Simulation summary

- ordered InTe0.25Se0.25S0.5 (space group #156): PET-MAD-S 1.6+D3(BJ) (machine-learned potential) E<sub>f</sub> -0.6 eV atom⁻¹
- tetragonal tantalum niobium nitride (TaNbN) (space group P4/nmm), -1% (110) biaxial strain: DFT (PBEsol) N(E) within ~0.2 eV of E<sub>F</sub> 0.512 states/eV per atom, E<sub>strained</sub> − E<sub>unstrained</sub> 4.415 meV/atom, half-trace of the in-plane stress tensor (compression negative) -5.572 GPa
- InGaAlAs3 (space group Pmm2), -0.75% uniaxial strain along [001]: PBE0 calculated E<sub>gap</sub> 2.0 eV
- tetragonal Mn-Fe-Al compound MnFe<sub>2</sub>Al (space group I4/mmm), 12 GPa: DFT-LDA max. atomic spin moment m<sub>s</sub> 1.935 μ_B
- PdIn (space group Pm-3m): MACE-MPA-0 (machine-learned potential) volume 18 Å³ per atom
- tetragonal strontium zirconium ruthenium oxide (Sr<sub>2</sub>ZrRuO<sub>6</sub>) (space group P4/mmm), 8 GPa: r2SCAN+rVV10 calculated E<sub>gap</sub> 0.0 eV
- TiSnS<sub>2</sub>Se<sub>2</sub>, 2D slab: DFT-LDA E<sub>f</sub> -0.7 eV atom⁻¹
- Co2SiO4 (space group Fd-3m): PET-OMat-S (machine-learned potential) volume 10 Å³ per atom; vs experiment: Co2SiO4 (Pnma): volume 10.57 Å³/atom (diffraction)
- orthorhombic europium silver telluride (EuAg<sub>2</sub>Te<sub>2</sub>) (space group Pnma): PBE+U max. atomic spin moment m<sub>s</sub> 6.750 μ_B
- orthorhombic HfWSiGeO<sub>8</sub> (space group Imm2): DFT (PBEsol) (remark: doubtful) N(E) within ~0.4 eV of E<sub>F</sub> 0.233 states/eV per atom
- monoclinic Fe-Ga-Al compound Fe<sub>5</sub>Ga<sub>3</sub>Al<sub>2</sub> (space group C2/m): MACE-MPA-0 (machine-learned potential) lowest q = 0 optical phonon frequency ν<sub>opt</sub> (minus sign if imaginary) 77.27 cm⁻¹
- orthorhombic Cs<sub>2</sub>Sn<sub>2</sub>Cl<sub>5</sub>Br (space group Cmmm): DFT (PBEsol) volume 34 Å³ per atom